Simulation summary

In1 O3 Sc1 (space group #12), P = 5 GPa by SevenNet-0 (machine-learned potential) → volume per atom 12.6 Å^3/atom
K2PbClF6 (space group Fm-3m) by DFT-r2SCAN → ΔHf -2.06 eV atom⁻¹
Al1 B1 N3 Y1 (space group #156) by DFT-PBEsol → ΔHf -0.76 eV atom⁻¹
orthorhombic FeB₄, P = 2.5 GPa by DFT (LDA) → calculated band gap 0.00 eV; vs lab value: FeB4 (Pnnm) at ambient pressure: band gap 0 eV (a metal, no gap)
B3 Ga3 In2 N8 (space group #6) by DFT-PBEsol → volume per atom 10.0 Å^3/atom
chalcopyrite-type ZnGeP₂, +1.5% [001] uniaxial strain by optB88-vdW → calculated band gap 0.98 eV; vs lab value: unstrained ZnGeP2 (chalcopyrite, I-42d): band gap 2.2 eV (298 K)
N8 Si5 Zr1 (space group #6) by GFN1-xTB (tight binding) → volume per atom 12.0 Å^3/atom
ordered TiSi₀.₇₅Ge₀.₂₅ (space group #10) by DFT (LDA) → electronic density of states near the Fermi level (within about 0.2 eV) 0.519 states/eV per atom